Simulation summary

HSE06, as a correction to r2SCAN+rVV10 run on Tl2Mg(CO3)2 (0001) surface (R-3) finished: ionisation energy (IE) of the most stable crystal face calculated with HSE06 = 5.37 eV, electron affinity χ calculated with HSE06 = 1.79 eV
RPBE run on In2Sn5Bi2 (C2/m) (remark: on (100)) finished: double-layer capacitance (RPBE) = 18.0 μF/cm², RPBE potential of zero charge U_PZC = -0.94 V
r2SCAN run on BiTeO4 (Cc) finished: modulus of elasticity in shear = 40 GPa, elastic modulus = 103 GPa
optB86b-vdW run on HgAs (0001) surface (P-3m1) finished: surface energy σ = 0.20 J m-2
r2SCAN run on Hf3CS3 (I4132) finished: average volume per atom = 17.3 Å^3/atom
r2SCAN run on LiNdTiO4 (100) surface (P4/nmm) finished: surface energy σ = 1.03 J m-2
r2SCAN+rVV10 run on KAlTe2 (I4/mcm) finished: crystal density = 4.21 g/cm^3, cohesive energy = 3.37 eV atom⁻¹
r2SCAN+rVV10 run on Sc4AuGa3 (P4/mmm), (112) surface finished: WF = 3.85 eV
r2SCAN run on Sr2GaTaO6 (I4/m) finished: average volume per atom = 12.3 Å^3/atom; vs lab value: volume 12.27 Å³/atom (298 K, diffraction)
r2SCAN run on NaTiO(BO3) (Pnma) (remark: with most of the surface rearranged) finished: weighted surface energy γ̄ (Wulff shape) = 0.403 J m-2, Wulff area fraction of the main facet family = 93 %, equilibrium crystal shape (ECS) flatness = 1.76, particle elongation (Gibbs–Wulff construction) = 1.3, ECS sphericity = 0.78, E_form (5 nm NP) = -2.710 eV atom⁻¹
DD-RSH-CAM with spin-orbit coupling run on CaWN3 (C2/m) finished: calculated E_gap = 1.65 eV
r2SCAN run on Pb3Ti2O7 (I4/mmm) finished: electron effective mass for density of states calculations = 2.51 m0, valence-band DOS effective mass = 1.56 m0, r2SCAN-calculated average m_h* = 0.55 m0, smallest vertical gap to the next band up among states near the conduction band edge = 0.00 eV, m*_e along the lightest axis = 0.50 m0, energy separation between the CBM and the opposite-spin conduction band edge = 0.00 eV
r2SCANh run on Zn2OS (I-42d) finished: calculated minimum vertical gap between the valence and conduction bands = 2.44 eV, crystal density = 4.89 g/cm^3, E_hull (compound itself excluded from the hull) = 69 meV/atom
r2SCAN run on ZrTi5N4 (C2/m), point defect C_i finished: binding energy for single-C insertion = 2.22 eV, relaxation volume Ω_rel of an interstitial carbon atom = 2.6 Å3, C-induced change in net cell magnetic moment (one atom added) = 0.00 Bohr magnetons
r2SCAN run on Ba3Rh4Sn4 (I-43m) finished: mean formation energy of a set of vacancies = 1.46 eV
r2SCAN+rVV10 run on InGa3As4 (P-43m) finished: crystal density = 5.43 g/cm^3, E_hull (compound itself excluded from the hull) = 20 meV/atom, cohesive energy = 3.40 eV atom⁻¹
r2SCAN run on LaRhCu (Pnma) finished: magnetic moment per atom = 0.00 Bohr magnetons per atom
r2SCAN run on Ag16Hg8MoSi7O32 (P2) finished: average volume per atom = 14.6 Å^3/atom
r2SCAN run on Cd2SiTe4 (I-42m) finished: average volume per atom = 34.9 Å^3/atom
RPBE run on VTe4 (P4/mcc), compare: elements finished: RPBE equilibrium volume = 31.58 Å^3/atom, RPBE formation energy = -0.144 eV atom⁻¹, largest magnetic moment on any atom in GGA-RPBE = 1.64 Bohr magnetons
r2SCAN, quasi-harmonic to first order run on KSr2BiF8 (I4/mmm) finished: r²SCAN orientation-averaged coefficient of linear thermal expansion at room temperature = 20.6 ×10⁻⁶ K⁻¹, mode-averaged Grüneisen parameter at room temperature calculated with the r²SCAN functional = 1.77, (∂P/∂T)_V at room temperature (r2SCAN) = 4.09 MPa/K
r2SCAN+rVV10 run on HgCd2Te2S (Cmc21) finished: average volume per atom = 31.2 Å^3/atom
r2SCAN run on LaNi2Cu2Al (Cmmm), (100) surface, no spin finished: surface energy σ = 1.40 J m-2
r2SCAN run on Y3Rh3Ga8 (011) surface (Immm) finished: surface energy σ = 1.38 J m-2